Simulation summary

crystal & space group & system & experiment & functional & remark & net spin moment [μB per atom] \\
\hline
MnCoNiAl & F-43m & - & MnCoNiAl (alloy, Pm-3m): saturation moment per atom 1.17 μB (0 K, VSM at 1.5 T) & MS-PBEl & - & 1.25 \\
CeScSi & I4/mmm & -3% biaxial strain in the (001) plane & - & PBEsol & - & 0.30 \\
CrCu5 & Cmmm & - & - & HSEsol & not the ground state & 0.73 \\
Co5Pd & P-3m1 & - & - & LAK & - & 1.63 \\
LiFeF4 & Cmmm & +1.6% uniaxial strain along [100], other dimensions held & - & r2SCANh & - & 0.00 \\
AsCrF$_{6}$ & No. 148 & - & - & PBEsol & - & 0.38 \\
Ag$_{5}$Ti & No. 123 & on the lattice of ZrAg5 & - & LDA (VWN) & - & 0.00 \\
VAu5 & P2/m & - & - & vdW-DF2 & - & 0.00 \\
FMnSe & No. 156 & - & - & MS-PBEl & - & 1.33 \\
CoGaNi$_{2}$ & No. 123 & - & - & TM & - & 0.52 \\
AsMnOSc & No. 129 & +0.5% biaxial strain in the (001) plane & - & r2SCAN & - & 0.95 \\
Ni3AgN & Pm-3m & - & - & r2SCAN & - & 0.23 \\